Simulation summary

1. InLaMgSr (space group No. 216), (110) facet, d<sub>slab</sub> = 11.2 Å: HSE06 calculated band gap 0.00 eV
2. CrB-type manganese monoboride, (001) facet, d<sub>slab</sub> = 4.4 Å: LDA calculated band gap 0.00 eV [measured: bulk MnB (Pnma): band gap = 0 eV (a metal, no gap)]
3. Au<sub>4</sub>Ga<sub>2</sub>In, (10-11)-oriented film, approximately 11 Å thick, indexed in the ordered unit cell, with Al on the outermost Ga sites: HSE06 calculated band gap 0.00 eV
4. nickel dioxide (space group No. 186), isolated sheet, thickness of 4 layers: r²SCAN+rVV10 calculated band gap 1.37 eV
5. Rh<sub>3</sub>Ti (space group No. 194), (10-10) facet, d<sub>slab</sub> = 9.4 Å: HSE06 calculated band gap 0.00 eV [measured: bulk Rh3Ti (Pm-3m): band gap = 0 eV (a metal, no gap)]
6. Ac<sub>4</sub>H<sub>4</sub>SSe<sub>2</sub>Te (space group No. 12): CAM-B3LYP calculated band gap 6.26 eV
7. CoF<sub>6</sub>Pt (space group No. 148): HSE06 calculated band gap 3.21 eV
8. MnRh5Cu2 (space group I4/mmm): HSE06 calculated band gap 0.00 eV
9. Cs<sub>2</sub>LaO<sub>6</sub>Ru (space group No. 139): PBEsol+DMFT calculated band gap 0.00 eV
10. Ni3Ge4 (space group C2/m), (001) surface, 14.0 Å film: HSE06 calculated band gap 0.00 eV
11. SrCaZn2Si2 (space group P-3m1): HSE06 calculated band gap 0.00 eV
12. Fe<sub>2</sub>PbRh<sub>8</sub>Sn<sub>3</sub>Zn<sub>2</sub> (space group No. 139): HSE06 calculated band gap 0.00 eV
13. La<sub>5</sub>NiTe<sub>2</sub> (space group No. 55), (010) facet, d<sub>slab</sub> = 12.5 Å: HSE06 calculated band gap 0.00 eV
14. Ca4GeS5 (space group I4): r2SCAN calculated band gap 2.47 eV
15. As<sub>3</sub>Bi<sub>2</sub>La<sub>6</sub>Sb (space group No. 12): BEEF-vdW calculated band gap 0.00 eV
16. AlBaFGe (space group No. 129), (101) facet, d<sub>slab</sub> = 3.9 Å: HSE06 calculated band gap 1.30 eV
17. CoNi<sub>3</sub>Pt<sub>2</sub> (space group No. 8), (010) facet, d<sub>slab</sub> = 6.6 Å: HSE06 calculated band gap 0.00 eV
18. BaCuBiTe3 (space group P21/m), (010) surface, 13.2 Å film: HLE16 calculated band gap 1.34 eV
19. GdNbO4 (space group C2/c), (010) surface, 11.0 Å film: r2SCAN calculated band gap 3.93 eV [measured: bulk GdNbO4 (monoclinic fergusonite, C2/c): band gap = 4.93 eV (powder, UV-vis diffuse reflectance)]
20. MoSiTi (space group No. 62): PBEsol calculated band gap 0.00 eV
21. Cu<sub>5</sub>Mg (space group No. 12): HSEsol calculated band gap 0.00 eV
22. GaNi<sub>2</sub>Ti<sub>2</sub> (space group No. 127), (100) facet, d<sub>slab</sub> = 10.0 Å: HSE12s calculated band gap 0.00 eV
23. GaAlBAs3 (space group Cm), (010) surface, 9.4 Å film: HLE17 calculated band gap 1.43 eV
24. MgAu6Zn5 (space group Immm), (001) surface, 19.7 Å film: HSE06 calculated band gap 0.00 eV